| Crystal | Space group | Case | Theory | Remark | Result | experiment |
|---|---|---|---|---|---|---|
| MnO2Pb | R-3m, no. 166 | - | DFT (PBE) | - | volume 14.1 Å³ per atom | - |
| CaZnO2 | R-3m | R-3m order with 25% unlike pairs | r2SCAN meta-GGA | - | volume 11.6 Å³ per atom | - |
| InGaP2 | P3m1 | +4.5% biaxial strain in the (0001) plane, other dimensions held | DFT (PBE) | without LO-TO splitting | highest zone-center phonon 327 cm⁻¹ | unstrained InGaP2 (alloy, F-43m): highest zone-centre phonon 372 cm⁻¹ (infrared transmission) |
| B2 RuTi | - | - | r2SCAN meta-GGA | - | volume 14.5 Å³ per atom | volume 14.42 Å³/atom (diffraction) |
| PbCdS2 | R3m | at 6 GPa | SCAN | - | calculated smallest direct gap 1.371 eV | - |
| Er2Ga10Mn | I4/mmm, no. 139 | - | DFT (PBE) | - | volume 19.2 Å³ per atom | - |
| GeHgTe2 | R-3m, no. 166 | - | PET-MAD-S 1.6 (machine-learned potential) | - | bulk modulus 49 GPa | - |
| Cd2Sb2Sr | P-3m1, no. 164 | same cell size and shape as BaCd2Sb2 | PBE+D3(BJ) | - | calculated band gap 0.00 eV | - |
| NaAlO2 | R-3m | - | DFT (PBE) | - | volume 11.5 Å³ per atom | - |
| Al2HfO6Sr | Imm2, no. 44 | - | PW91 | doubtful: it includes the strain energy of another functional's geometry | formation energy -3.18 eV per atom | - |
| ordered Ba0.5Sr0.5TiO3 | Fm-3m, no. 225 | -3% [001] uniaxial strain, lateral dimensions fixed | DFT (PBE) | - | calculated smallest direct gap 1.748 eV | Ba0.5Sr0.5TiO3 (alloy, Pm-3m): smallest direct gap 3.96 eV (film, optical transmittance) |
| CoFe | Cmmm, no. 65 | - | AM05 | doubtful: it includes the strain energy of another functional's geometry | energy relative to the CuPt type structure -66.44 meV/atom | - |